First-principles data

ordered AlSe0.5S0.5 (space group P63mc, No. 186), free-standing 2D crystal, 3 layers; PBE+D3 (remark: doubtful); ionization energy: 5.6 eV
roquesite (copper indium sulfide), Al_In, 1 in 8; PBE; lattice constant a: 5.547 Å; lattice constant c: 11.15 Å; mean distance from the doped site to its 4 nearest neighbours: 2.310 Å; change in volume per atom: -1.880 %
ordered In0.6Al0.4P (space group R3m, No. 160); PBEsol; hole mass (harmonic mean over directions): 0.236 m_e; shear modulus (Hill average): 36.58 GPa; Young's modulus (Hill average): 94.17 GPa; elastic constant C11: 129.2 GPa; elastic constant C12: 49.15 GPa
ordered Si0.5Ge0.5O2 (space group P21, No. 4), (100)-oriented surface, 4.4 Å film; PBEsol; ionization energy: 8.4 eV
β-silicon nitride, (0001)-oriented surface, 5.9 Å film; HSE06@PBE; electron affinity: 3.4 eV; vs experiment: Si3N4 (amorphous): electron affinity 2 eV
NbW3S8 (space group Pmm2, No. 25), Vac_W⁰ (site 2 of 3), 24-atom cell, from the pure elements; rev-vdW-DF2 (remark: doubtful: it includes the strain energy of another functional's geometry); formation energy: 6.2 eV
RhNiAs (space group P4/nmm, No. 129), (100)-oriented surface, 7.1 Å film; LDA; density of states within about 0.2 eV of the Fermi level: 0.613 states/eV per atom
Pb2RuTaO6 (space group P4/mmm, No. 123); r2SCAN; density of states within about 0.4 eV of the Fermi level: 0.211 states/eV per atom; spin polarisation near the Fermi level: -71.24 %; largest spin moment on one atom: 0.603 μB
ordered Rb0.5K0.5LaMg2O4 (space group I4/mmm, No. 139); PBEsol; mean electron effective mass: 0.33 m_e
ordered ZnS0.5Se0.5 (space group P3m1, No. 156), (11-20)-oriented surface, 7.7 Å film; BLYP+D3; calculated band gap: 2.9 eV
Ga3P2As (space group Imm2, No. 44), (010)-oriented surface, 17.8 Å film; PBE; calculated smallest direct gap: 1.210 eV
Mn2FeNi (space group P4mm); MEAM (force field) (remark: without LO-TO splitting); highest zone-center phonon frequency: 250 cm-1
ordered W0.5Mo0.5SSe (space group Cm, No. 8), free-standing 2D crystal, 1 layer; optB88-vdW; electron affinity: 4.0 eV
TaMoN2 (space group P-3m1), neutral Ta vacancy, 36-atom cell, from the pure elements; PBE; formation energy: 1.3 eV
Pt3Pd2 (space group R-3m, No. 166), (10-11)-oriented surface, 9.5 Å film; PBE (remark: doubtful: it includes the strain energy of another functional's geometry); surface energy: 1.7 J/m2
HgAlInSe4 (space group C2, No. 5); PET-OMAD-S (machine-learned potential); volume: 27 Å³/atom
Hf3TaSe7Te (space group P3m1, No. 156), Sb_Ta, 1 in 4; PET-OMat-S (machine-learned potential) (remark: doubtful: it includes the strain energy of another functional's geometry); substitution energy: 1.2 eV
SrPd2As2 (space group I4/mmm, No. 139), (100)-oriented surface, 8.7 Å film; LDA; work function: 4.2 eV
RhCu2 (space group I4/mmm, No. 139), (001)-oriented surface, 16.4 Å film; PW91 (remark: doubtful: it includes the strain energy of another functional's geometry); surface energy: 1.6 J/m2
ScInAl2S6 (space group R3, No. 146), Hg_Al (site 2 of 2), 25% Hg; r2SCAN; lattice constant a: 6.385 Å; lattice constant c: 17.14 Å; change in volume per atom: 3.946 %
In3GaTe4 (space group I-42m), (100) surface, 12.3 Å film; LDA; electron affinity: 4.8 eV
ScZr3Si4 (space group Imm2); PBE; formation energy: -0.9 eV/atom
NbMo (space group Cmmm, No. 65), (010)-oriented surface, 13.6 Å film; PBEsol; work function: 4.6 eV
Cu2O (space group Pn-3m); PBEsol; volume: 13 Å³/atom; vs experiment: volume 12.96 Å³/atom (diffraction)